Calculated properties

| formula | symmetry | system | method | remark | result | experiment |
|---|---|---|---|---|---|---|
| NbRu$_{5}$Al$_{4}$ | P4/mmm, No. 123 | (110) surface, 8.6 Å film | r2SCAN+D3(BJ)-ATM | - | surface formation energy 2.67 J m-2 | - |
| ordered AgAl₀.₂₅In₀.₂₅Ga₀.₅S₂ | C2/m | - | r2SCAN meta-GGA | - | average distance from In to its 6 nearest neighbors 2.576 angstrom; average distance from Al to its 6 nearest neighbors 2.429 angstrom | - |
| Zr$_{3}$Ta$_{2}$C$_{5}$ | C2/m, No. 12 | $\mathrm{W_{Ta}}$ defect, 1 in 6 | r2SCAN+D3(BJ)-ATM+SOC | - | average DOS within approximately ±0.4 eV of the Fermi level 0.265 states/eV per atom | - |
| WSe2 | P-6m2 | Bi substituting for W (site 1 of 3), 1 in 12 | rVV10 | - | calculated energy separation between the highest filled and lowest empty states 0.000 eV | - |
| L12 PtNi$_{3}$ | - | $\mathrm{Na_{Ni}}$ defect, 1 in 24 | BEEF-vdW | - | average DOS within approximately ±0.4 eV of the Fermi level 1.411 states/eV per atom; degree of spin polarisation around E$_{F}$ -56.51 %; cell spin magnetic moment 18.2 μB; largest local spin magnetic moment μ$_{spin}$ 0.805 μB | - |
| YSc$_{5}$N$_{6}$ | P4/mmm, No. 123 | - | DFT-LDA | - | calculated energy separation between the highest filled and lowest empty states 0.019 eV | - |
| TiNiCuAl | F$\bar{4}$3m, No. 216 | (110) surface, 10.4 Å film | r2SCAN+rVV10 | - | electron work function 4.40 eV | - |
| TiMo$_{2}$NbTe$_{4}$Se$_{4}$ | Pm, No. 6 | - | r2SCAN+rVV10 | - | average DOS within approximately ±0.4 eV of the Fermi level 0.590 states/eV per atom; ΔE$_{mix}$ vs. Pmm2 TiMo$_{2}$NbSe$_{8}$ and Pmm2 TiMo$_{2}$NbTe$_{8}$ 3.999 meV atom⁻¹ | - |
| aluminum | I4/mmm, No. 139 | (110) surface, 16.0 Å film | optB86b-vdW | - | electron work function 4.39 eV | Al (fcc, Fm-3m): work function = 4.28 eV ((110) face) |
| Ga$_{6}$Te$_{4}$SeS | Cm, No. 8 | two-dimensional structure, 2 layers | HSE12 | doubtful | electron affinity χ 3.50 eV | - |
| cubic zinc(II) sulfide | - | $\mathrm{Rh_{Zn}}$ defect, 12.5% Rh | HISS | - | calculated widest band gap in the vicinity of the Fermi level 2.169 eV; calculated energy separation between the highest filled and lowest empty states 2.169 eV; cell spin magnetic moment 3 μB; largest local spin magnetic moment μ$_{spin}$ 2.001 μB | undoped ZnS (sphalerite, F-43m): band gap = 3.6 eV (at Γ) |
| Cd$_{2}$ZnSe$_{3}$ | Imm2, No. 44 | (010) surface, 18.9 Å film | HSE06 hybrid DFT | - | calculated energy band gap 1.95 eV | bulk Cd2ZnSe3 (alloy, P63mc): band gap = 1.99 eV (295 K, photoluminescence) |
| Ti$_{4}$InGeC$_{2}$ | P$\bar{6}$m2, No. 187 | neutral $\mathrm{V_{In}}$ defect, 32-atom cell, from the pure elements | HSE06 hybrid DFT | doubtful: it includes the strain energy of another functional's geometry | defect formation energy 2.61 eV | - |
| Ba3LaS4 | P2/c | (010) surface, 8.7 Å film | HISS | - | electron work function 1.50 eV | - |
| BaPd$_{6}$Sb$_{4}$ | P$\bar{6}$m2, No. 187 | $\mathrm{As_{Sb}}$ defect (9-fold site), 1 in 12 | r2SCAN+SOC | - | substitution energy E$_{sub}$ 0.41 eV | - |
| SnGeSi$_{2}$O$_{8}$ | P2/m, No. 10 | neutral $\mathrm{V_{Si}}$ defect, 48-atom cell | DD-r2SCANH | doubtful | calculated widest band gap in the vicinity of the Fermi level 3.362 eV | - |